Simulation summary

r2SCAN meta-GGA gives CsOH (Cmc21) a volume per atom of 18.5 Å³/atom.
As measured, MgTa2O6 (P42/mnm) has a volume of 11.38 Å³/atom (diffraction). r²SCANh predicts that MgTa2O6 (P42/mnm) has a volume per atom of 11.3 Å³/atom.
In the lab, Ag2NbP2S8 (Pnma) shows a volume of 20.92 Å³/atom (diffraction). optB88-vdW gives Ag2NbP2S8 (Pnma) a volume per atom of 21.5 Å³/atom.
When Bi4Ge3O12 (I-43d) is measured, the volume is 15.22 Å³/atom (diffraction). BEEF-vdW predicts that BGO (Bi4Ge3O12) has a volume per atom of 16.4 Å³/atom.
When Zn4Si2O7(OH)2·H2O (Imm2) is measured, the volume is 11.46 Å³/atom (70 K, diffraction). vdW-DF3-opt2 gives Zn4Si2O7(OH)2·H2O (Imm2) a volume per atom of 11.6 Å³/atom.
Measurements on BiO8Se2V (P21/c) find a volume of 13.71 Å³/atom (293 K, diffraction). rVV10 predicts that BiO8Se2V (P21/c) has a volume per atom of 14.1 Å³/atom.
rev-vdW-DF2 predicts that ZnSc2S4 (Fd-3m) has a volume per atom of 20.5 Å³/atom.
vdW-DF2 gives K2Mg(CO3)2 (R-3m) a volume per atom of 12.6 Å³/atom.
As measured, Nb5Ga3 (I4/mcm) has a volume of 16.78 Å³/atom (diffraction). rev-vdW-DF2 predicts that Nb5Ga3 intermetallic (I4/mcm) has a volume per atom of 16.8 Å³/atom.
When CsO12Se2Ta3 (P-3m1) is measured, the volume is 15.47 Å³/atom (293 K, diffraction). r²SCANh gives CsO12Se2Ta3 (P-3m1) a volume per atom of 15.7 Å³/atom.
As measured, FeBO3 (R-3c) has a volume of 8.95 Å³/atom (diffraction). B3LYP gives calcite-type FeBO3 (R-3c) a volume per atom of 9.2 Å³/atom.
Measurements on CaSnSiO5 (C2/c) find a volume of 12.17 Å³/atom (diffraction). revPBE+D3 predicts that CaSnSiO5 (C2/c) has a volume per atom of 12.3 Å³/atom.
Measurements on TiRu (Pm-3m) find a volume of 14.42 Å³/atom (diffraction). PBE+D3 predicts that B2 TiRu (Pm-3m) has a volume per atom of 14.1 Å³/atom.
B3LYP gives Heusler GaMnRu2 a volume per atom of 13.8 Å³/atom.
Experiment gives Cr5Si3 (I4/mcm) a volume of 12.18 Å³/atom (diffraction). HSEsol predicts that W5Si3-type Cr5Si3 has a volume per atom of 13.0 Å³/atom.
In experiments on CTa (Fm-3m), the volume is 11.04 Å³/atom (diffraction). revPBE predicts that rocksalt CTa (Fm-3m) has a volume per atom of 11.3 Å³/atom.
Measurements on CCsNS (Pnma) find a volume of 26.31 Å³/atom (diffraction). DFT (PBE) gives CCsNS (Pnma) a volume per atom of 28.9 Å³/atom.
In experiments on RuSb2 (Pnnm), the volume is 21.05 Å³/atom (diffraction). LAK predicts that marcasite-type RuSb2 has a volume per atom of 22.7 Å³/atom.
In experiments on CaAl4O7 (C2/c), the volume is 12.32 Å³/atom (diffraction). r²SCANh gives CaAl4O7 (C2/c) a volume per atom of 12.3 Å³/atom.
When AlO3Sm (Pnma) is measured, the volume is 10.46 Å³/atom (diffraction). DFT (PBEsol) predicts that orthorhombic AlO3Sm has a volume per atom of 10.4 Å³/atom.
In experiments on HoO4P (I41/amd), the volume is 11.86 Å³/atom (diffraction). optB86b-vdW predicts that HoO4P (I41/amd) has a volume per atom of 11.9 Å³/atom.
Experimentally, HoMnO3 (P63cm) has a volume of 12.43 Å³/atom (diffraction). r²SCANh gives hexagonal HoMnO3 (P63cm) a volume per atom of 12.1 Å³/atom.
Experimentally, MnSiO3 (P21/c) has a volume of 11.39 Å³/atom (diffraction). optB88-vdW gives MnSiO3 (P21/c) a volume per atom of 11.7 Å³/atom.
As measured, Ga2O3 (C2/m) has a volume of 10.44 Å³/atom (273 K, diffraction). HSE06 hybrid DFT gives β-Ga2O3 (C2/m) a volume per atom of 10.6 Å³/atom.